Simulation summary

- ScInGaAlO6 (Cm): LDA directionally averaged hole effective mass (harmonic mean) 2.236 m₀
- TiIrO4 (Cmmm): revTPSS density of electronic states g(E) within roughly 0.4 eV on either side of the Fermi level 0.357 states/eV per atom
- YB12 (Fm-3m), (0 0 1)-oriented surface, 11.2 Å film: PBE work function Φ 5.3 eV; vs observed: YB12 (Fm-3m): work function = 4.59 eV (298 K)
- M'-YTaO4 (P2/c): PBEsol average nearest-neighbor distance around Ta (CN = 6) 2.018 Å
- wurtzite GaSb (P63mc), (11-20) surface, 8.6 Å film: PBEsol electron affinity (EA) 3.9 eV; vs observed: GaSb (cubic, F-43m): electron affinity = 4.06 eV (300 K)
- ordered CsSn0.5Ge0.5Br3 (P4/mmm): PET-OMat-S (machine-learned potential) C44 6.46 GPa
- YInN2 (P-3m1), O_N defect (next to 3 In and 3 Y), 16.7% O: LAK (remark: doubtful) theoretical width of the largest electronic gap close to EF 0.874 eV
- NaAgO (F-43m), (1 1 0)-oriented surface, 8.1 Å film: RPBE electron affinity (EA) 3.2 eV
- ordered Ba0.25Sr0.75ZrO3 (Im-3m): PBE conduction-band effective mass 0.51 m₀
- alpha-LiGaO2, (11-20)-oriented surface, 8.7 Å film: PBEsol valence band maximum below the vacuum level 5.9 eV
- Cs2AgAlCl6 (Fm-3m), Sn substituting for Al, 1 in 4: PBE (remark: doubtful) cell spin magnetic moment 0.380 Bohr magnetons, largest local magnetic moment (spin contribution) 0.094 Bohr magnetons
- chalcostibite CuSbS2: PET-OMat-S (machine-learned potential) enthalpy of formation -0.3 eV atom⁻¹; vs observed: formation enthalpy = -127 kJ/mol (at 298 K, by electromotive force measurements)
- Al3N2P (Imm2), (1 0 0)-oriented surface, 5.0 Å film: PBE ⟨dNN⟩ 1.930 Å, geometric slab thickness excluding atomic radii 4.266 Å, separation of the closest pair of atoms 1.820 Å
- Al2GaAs3 (Imm2): PBE enthalpy of formation -0.4 eV atom⁻¹
- Fe3Co2Ni (P-3m1), Cu_Ni defect, 1 in 6: PET-OMat-S (machine-learned potential) substitutional energy 0.4 eV
- Hg3STe2 (P3m1), (11-20)-oriented surface, 6.7 Å film: PBEsol valence band maximum below the vacuum level 5.1 eV